Computed values

GeHgS2 (space group P-3m1) by PBEsol (remark: without LO-TO splitting) → maximum zone-center phonon frequency (no LO-TO splitting) 392 cm-1
HfGeO4 (space group #47) by PBEsol → mh* (harmonic average over directions) 2.046 m₀, isotropic shear modulus μ (Hill approximation) 104.5 GPa, VRH Young's modulus 269.7 GPa, Poisson's ratio νH in the Hill approximation 0.291, longitudinal wave velocity of the polycrystalline aggregate 6.718 km s⁻¹
Li3AsSe3S (space group #8) by PBEsol → mh* (harmonic average over directions) 0.969 m₀, isotropic shear modulus μ (Hill approximation) 8.88 GPa, VRH Young's modulus 24.14 GPa, Poisson's ratio νH in the Hill approximation 0.359, longitudinal wave velocity of the polycrystalline aggregate 3.455 km s⁻¹
Mn2SnO4 (space group #65) by PBEsol+SOC → total magnetic moment per atom 0.00 Bohr magnetons per atom [experiment: Mn2SnO4 (spinel, Fd-3m): saturation moment per atom 0.05 μB (0 K)]
Pt2Pd3 (space group #139), +1.5% equibiaxial strain in (110) by r2SCAN-L → cell volume per atom 15.5 Å^3/atom
MgSbSe2I (space group #12), uniaxial strain ∥ [100]: +1.6%, transverse dimensions constant by r²SCAN (remark: without LO-TO splitting) → maximum zone-center phonon frequency (no LO-TO splitting) 260 cm-1
CdZn2In2O6 (space group #160), +1.5% equibiaxial strain in (11-20) by r²SCAN → frequency of the lowest Γ-point optical mode (negative values denote imaginary frequencies) 43.05 cm-1
NbRu4Zn2Ge (space group #123) by rSCAN → cell volume per atom 14.0 Å^3/atom
SrPdF6 (space group #148) by evGW0@PBEsol → calculated Eg^dir 6.522 eV
ScAuF4 (space group #123) by r2SCAN+D3(BJ)-ATM → calculated Eg^dir 1.420 eV
NbOClBr2 (space group C2), -0.8% uniaxial strain along [100] by r2SCAN+D3(BJ) → cell volume per atom 25.1 Å^3/atom
InGa3BSb5 (space group #160) by PET-OMat-S (machine-learned potential) (remark: without LO-TO splitting) → maximum zone-center phonon frequency (no LO-TO splitting) 516 cm-1
CoAuBi3 (space group #11) by HSE06 → cell volume per atom 24.5 Å^3/atom
NbAuLi (space group Cmme), at 12 GPa by HISS → density of states within about 0.2 eV of the Fermi energy 0.348 states/eV per atom
TiTe4 (space group #124) by HSEsol → density of states within about 0.2 eV of the Fermi energy 0.146 states/eV per atom
Ca2Rh3In (space group R-3m) by PBEsol → K0 114 GPa
Ni8B3C (space group #89) by PBEsol → elastic constant C33 378.1 GPa, elastic constant C44 65.77 GPa, Poisson's ratio νH in the Hill approximation 0.349, longitudinal wave velocity of the polycrystalline aggregate 6.943 km s⁻¹, aggregate shear-wave velocity VS 3.339 km s⁻¹, ΘD (elastic) 548.8 K
Sc2Si3 (space group Imm2) by rSCAN → density of states within about 0.2 eV of the Fermi energy 0.349 states/eV per atom
BaSrCa2O2Se2 (space group P3m1), on the lattice of BaSrCa2O2S2 by TASK → calculated bandgap 4.92 eV
Cd2Mg5Te7 (space group #160) by PBEsol → calculated Eg^dir 1.550 eV
GaAl2Sb3 (space group #44) by LDA → calculated Eg^dir 1.009 eV
CuGaSe2 (space group #121) by r²SCAN → ΔHf -0.45 eV/atom [experiment: CuGaSe2 (I-42d): formation enthalpy -316.6 kJ/mol, or -0.8203 eV/atom]
Sr2BiSbO6 (space group R-3) by r²SCAN → mh* (harmonic average over directions) 1.059 m₀
AuLi (space group #141) by r2SCAN+D3(BJ)-ATM → calculated bandgap 0.00 eV
GaTaO4 (space group #12) by PBEsol (remark: without LO-TO splitting) → maximum zone-center phonon frequency (no LO-TO splitting) 922 cm-1
Hg3In3As2PSe3 (space group Cm), +3% biaxial strain in the (010) plane by r²SCAN → longest center-to-vertex distance in the P coordination polyhedron 2.613 Å, (010) out-of-plane strain -2.337 %
Mg4Bi2AsPO12 (space group #38), pressure: 1.5 GPa by r²SCAN (remark: doubtful: two programs disagree under PBEsol) → shortest center-to-vertex distance in the As coordination polyhedron 1.659 Å
chalcopyrite MgSiP2 (space group I-42d) by HSE06 → calculated bandgap 2.01 eV [experiment: band gap 2.34 eV (chalcopyrite, UV-vis-NIR transmittance)]
Sr2CaSbBr2Cl (space group #123) by PBEsol → ΔHf -1.87 eV/atom
Sc2In2YN5 (space group C2/m) by r²SCAN → ΔHf -1.21 eV/atom
ScO2 (space group #2) by PBEsol → frequency of the lowest Γ-point optical mode (negative values denote imaginary frequencies) 91.22 cm-1
ScZnAg2 (space group #99) by PBEsol → orientationally averaged ρλ figure of merit 11.38 10⁻¹⁶ Ω m², basal-plane ρλ 11.36 10⁻¹⁶ Ω m², out-of-plane (c-axis) ρλ product 11.41 10⁻¹⁶ Ω m², Poisson's ratio νH in the Hill approximation 0.358